Calculated properties

According to HLE17, MgHfO3 (R-3) (remark: doubtful) has a hole mass (harmonic mean over directions) of 2.573 m_e.
At the rVV10 level, LiTe₂Y (R3m) shows a calculated band gap of 1.44 eV.
At the PBEsol level, Be2CdHgS4 (I-4) shows a lowest optical phonon at the zone centre (negative if imaginary) of 57.77 cm⁻¹, a mean electronic relative permittivity of 6.717, a mean lattice thermal conductivity at 300 K of 4.162 W/(m K), a lattice thermal conductivity across the c axis at 300 K of 4.508 W/(m K), a mean lattice thermal conductivity at 300 K with a single isotope of each element of 4.230 W/(m K) and a long-wavelength refractive index (mean over directions) of 2.592.
At the r2SCAN level, CdCl₃ISr (R3m) shows a density of 3.748 g/cm³, a mean distance to the nearest neighbour of 2.854 Å, a lattice constant a of 4.226 Å, a lattice constant c of 37.24 Å and a mean distance from the Cd site to its 7 nearest neighbours of 2.945 Å.
At the SCAN+rVV10 level, S₄Se₄Sn₃Ta (P3m1) shows a volume of 24.6 Å³/atom.
According to MACE-MPA-0+D3(BJ) (machine-learned potential), stannite Cu₂GeS₄Zn (uniaxial strain ε = +2.4% along [001]) (remark: without LO-TO splitting) has a top optical phonon of 353 cm-1.
At the PBEsol level, AlIn₂P₂Sb₂Ti (P1) shows an energy of formation of -0.13 eV/atom.
According to PBEsol, CaCsH₄Rb (I4mm) has a mean electron mass of 0.72 m_e.
According to HSE03, As₃In₄N (Pmm2) has a volume of 24.7 Å³/atom.
According to PBEsol, Cu₂InPd (P4/mmm) has an elastic Debye temperature of 298.3 K.
According to HSE06, MgPb₃Te₅Zn (R3m) (remark: doubtful: the gap is so narrow that the bands may be crossed or inverted) has a calculated smallest direct gap of 1.145 eV.
According to PBEsol, Cu₃InY₂ (Cm) has a bulk modulus of 88 GPa.
According to r2SCAN, Au₂GaInZn (P3m1) has a density of states within about 0.2 eV of the Fermi level of 0.314 states/eV per atom.
At the PET-MAD-S 1.6 (machine-learned potential) level, A15 Nb3Si (Pm-3n) shows a volume of 16.7 Å³/atom. In the lab, Nb3Si (Pm-3m) shows a volume of 18.79 Å³/atom (diffraction).
At the r2SCAN level, Cd2Pb2SeTe3 (R3m) (remark: without LO-TO splitting) shows a top optical phonon of 169 cm-1.
According to PET-OMat-S (machine-learned potential), As₂NaRbZn₂ (P-3m1) has a shear modulus (Hill average) of 22.66 GPa, a Young's modulus (Hill average) of 54.84 GPa, an elastic constant C11 of 103.4 GPa, an elastic constant C12 of 26.18 GPa, an elastic constant C13 of 7.63 GPa and an elastic constant C33 of 36.47 GPa.
At the vdW-DF3-opt2 level, Cu2CdGeTe4 (I-42m) shows a lowest optical phonon at the zone centre (negative if imaginary) of 37.82 cm⁻¹.
At the PET-OMat-S (machine-learned potential) level, Ca₂InNPt (P4/mmm) shows an elastic constant C11 of 82.43 GPa, an elastic constant C12 of 8.26 GPa, an elastic constant C13 of 67.88 GPa, an elastic constant C33 of 208.8 GPa and an elastic constant C44 of 39.99 GPa.
At the PBEsol level, AgCuW₁₀ (Immm) shows an energy of formation of 0.37 eV/atom.
At the HSE06 level, ZrAu2Zn (Fm-3m) shows a density of states within about 0.2 eV of the Fermi level of 0.323 states/eV per atom and a mean Fermi velocity of 8.113 10⁵ m/s.
At the LDA level, CF₃Hf₄ (Pm-3m) shows a density of states within about 0.2 eV of the Fermi level of 0.518 states/eV per atom.
At the B3LYP level, cubic Mg₂Si (biaxial ε_∥ = +3%, (110) plane) shows a calculated smallest direct gap of 2.447 eV, an energy relative to the unstrained cell of 14.94 meV/atom and a mean in-plane stress, positive in tension of 3.507 GPa. Experimentally, unstrained Mg2Si (Fm-3m) has a smallest direct gap of 2.17 eV.
According to r2SCAN, BaPt₃ (R-3m) has an energy of formation of -0.71 eV/atom.
According to r2SCAN, AgCuZnSiSe4 (I-4) (+0.5% biaxial strain in the (100) plane) has a volume of 22.7 Å³/atom.
At the HSE06 level, Zr4N3 (R-3m) (on the lattice of Ti4N3) shows a density of states within about 0.2 eV of the Fermi level of 0.364 states/eV per atom.
According to r2SCAN, F₂KMg₂NaO₁₀Si₄ (C2/m) has a lattice constant a of 5.291 Å, a lattice constant b of 9.079 Å, a lattice constant c of 10.24 Å, a density of 2.898 g/cm³, a mean distance to the nearest neighbour of 1.791 Å and a β of the conventional cell of 101.3 °.
At the PBEsol level, BGa₄Sb₅ (I-4m2) shows an elastic constant C44 of 42.05 GPa, a Poisson's ratio (Hill average) of 0.259, a Vickers hardness (empirical estimate) of 5.034 GPa, a longitudinal speed of sound in a polycrystal of 4.240 km/s, a transverse speed of sound in a polycrystal of 2.417 km/s and an elastic Debye temperature of 269.5 K.
At the HISS+SOC level, In4Al4PAs7 (R3m) shows a calculated band gap of 1.67 eV.
At the SevenNet-l3i5 (machine-learned potential) level, Sb₃Sc₄Se (Pmm2) shows a bulk modulus of 69 GPa.
According to PBEsol, C₅Si₃W₂ (R3m) has a bulk modulus of 238 GPa.
At the PBEsol level, alpha-PbO2-type SnO2 (Pbcn) (+5.4% shear strain between [010] and [100]) shows a lowest optical phonon at the zone centre (negative if imaginary) of 132.7 cm⁻¹.
At the HSE06 level, BaCu₂Rh (R-3m) shows an energy of formation of -0.13 eV/atom.